DFT results

Calculations on Ga₄Te₃Se in P6̄m2 with PBE+D3(BJ) yield a polycrystalline shear modulus in the Voigt-Reuss-Hill approximation of 17.10 GPa, an E_VRH of 42.46 GPa, a frequency of the highest optical mode at Γ in the computed cell of 286.4 1/cm, an energy relative to the P3m1 ordering of -0.082 meV per atom and a Poisson's ratio (Voigt–Reuss–Hill average) of 0.242.
Calculations on H₄ScNF₄ in I4/mcm (at 2 GPa) with r2SCAN+D3(BJ) yield a ΔV/V_0 of -4.073 %.
With PBEsol, we obtain for BaSrTi₂O₆ (BST50) in R3m (under biaxial strain of +1% in the (0001) plane) a strain energy per atom of 2.402 meV per atom and an average of the two in-plane principal stresses (tension taken as positive) of 3.373 GPa.
Calculations on rubidium-intercalated graphite (RbC₈) (at 8 GPa) with PBE+D3(BJ) (remark: doubtful) yield a DOS near E_F (about ±0.4 eV) of 0.168 states/eV per atom.
Calculations on anatase TiO2 in I41/amd with revPBE (remark: doubtful: it includes the strain energy of another functional's geometry) yield a formation energy from the elements of -2.87 eV atom⁻¹. Experimentally, it has a formation enthalpy of -939.7 kJ/mol, or -3.246 eV/atom (anatase, 298 K).
With PBEsol, we obtain for rock-salt TiN in Fm-3m (remark: without LO-TO splitting) a highest-frequency Γ mode without LO–TO splitting of 536 1/cm.
With PBE, we obtain for ScInAl₂O₆ in R3 a calculated bandgap of 3.56 eV.
With PW91, we obtain for Mn2CoNiSb2 in R3m a maximum spin magnetic moment on a single atom of 3.730 Bohr magnetons.
Calculations on In₂O (indium suboxide) in Pn3̄m (at 2 GPa) with RPBE yield a DOS near E_F (about ±0.2 eV) of 0.490 states/eV per atom.
Calculations on wurtzite AlN in P63mc with PBEsol yield a polycrystalline shear modulus in the Voigt-Reuss-Hill approximation of 119.3 GPa, an E_VRH of 299.0 GPa, a C11 of 379.6 GPa, a C12 of 137.0 GPa and a C13 of 107.2 GPa. Experimentally, AlN (P63mc) has a shear modulus of 137 GPa (ceramic, 298 K, hot-pressed), a Young's modulus of 345 GPa (298 K), a C11 of 411 GPa (wurtzite, single crystal, Brillouin scattering), a C12 of 149 GPa and a C13 of 99 GPa (wurtzite, 298 K).
Calculations on AgGaTi₂O₆ in P4/mmm with MS2 yield a DOS near E_F (about ±0.2 eV) of 0.228 states/eV per atom.
With AM05, we obtain for hexagonal close-packed tungsten (remark: doubtful) an average band velocity magnitude at E_F of 5.304 10⁵ m/s.
With r2SCAN, we obtain for h-BN in P63/mmc (+3% biaxial strain in the (0001) plane) a conduction-band effective mass of 0.54 m₀.
Calculations on rhombohedral antimony triselenide in R3̄m with LDA (remark: without LO-TO splitting) yield a highest-frequency Γ mode without LO–TO splitting of 207 1/cm. When Sb2Se3 (orthorhombic Pbnm, Pnma) is measured, the highest zone-centre phonon is 213.3 cm⁻¹ (single crystal, Raman spectroscopy).
With PBE, we obtain for Fe₃AuSi₆ in R3̄m a net spin moment of 0.00 μB/atom.
With PBEsol, we obtain for B2 ruthenium aluminide in Pm3̄m (under biaxial strain of +1.2% in the (001) plane) a mass density of 7.962 g/cc, an average distance from each atom to its closest neighbor of 2.589 Å, a distance from aluminum to the closest atom in its first coordination shell of 2.589 Å, a longest center-to-vertex distance in the Al coordination polyhedron of 2.589 Å and an out-of-plane strain ε_⊥ for the (001) orientation of -1.083 %. Experiment gives unstrained RuAl (B2, Pm-3m) a density of 7.95 g/cm³.
With SevenNet-l3i5 (machine-learned potential), we obtain for GeZnSi₂O₆ in R3 (remark: doubtful: it relaxed to a cell whose proportions differ from the given one's by over 8%) a min. optical phonon freq. at Γ (imag. as negative) of 130.6 1/cm.
Calculations on In4Al2As3Sb3 in P3m1 (+0.8% uniaxial strain along [11-20]) with PET-OMat-S (machine-learned potential) yield a strain energy per atom of 0.348 meV per atom and a uniaxial stress σ (positive in tension) of 0.473 GPa.
Calculations on Ag₃In₂Sn in P4/mmm with MACE-MPA-0 (machine-learned potential) yield a volume per atom of 21.7 A^3/atom.
Calculations on Mn₂NiPd in Pmmm (keeping the Mn₂PtPd lattice) with LDA (VWN) yield a calculated bandgap of 0.00 eV.
With HSE06@PBE, we obtain for In₂SeS in Pmn2₁ a calculated minimum direct energy gap of 1.930 eV.
Calculations on TaNb₃N₄ in P3m1 with PW91 yield a DOS near E_F (about ±0.2 eV) of 0.556 states/eV per atom.
Calculations on Sr₂ScNbO₆ in I4/m (ε_[100] = +3%, uniaxial) with PBEsol yield a calculated minimum direct energy gap of 2.969 eV.
Calculations on cubic CaNbO₃ with MACE-MPA-0 (machine-learned potential) yield a bulk modulus of 191 GPa.